Compound, Symmetry, Theory, Fundamental gap from vertex-corrected quasiparticle self-consistent GW [eV], Smallest direct gap in vertex-corrected quasiparticle self-consistent GW [eV], experiment
AuGaI4, "I-4, #82", QSGW with the vertex, 3.52, 3.52, -
Zn2SeS, P-4m2, QSGW with the vertex, 3.34, 3.34, -
KTaOCl4, "C2, #5", QSGW with the vertex, 5.98, 5.99, -
half-Heusler TiPtGe, F-43m, QSGW with the vertex, 1.14, 1.96, -
ordered Hg0.5Cd0.5O, "C2/m, #12", QSGW with the vertex, 2.56, 2.57, -
rutile SnO2, P42/mnm, QSGW with the vertex, 4.19, 4.19, "band gap 3.8 eV (rutile, powder, UV-vis-NIR diffuse reflectance), band gap 3.6 eV (bulk)"
LiBaN, "P42/mmc, #131", QSGW with the vertex, 0.88, 1.23, -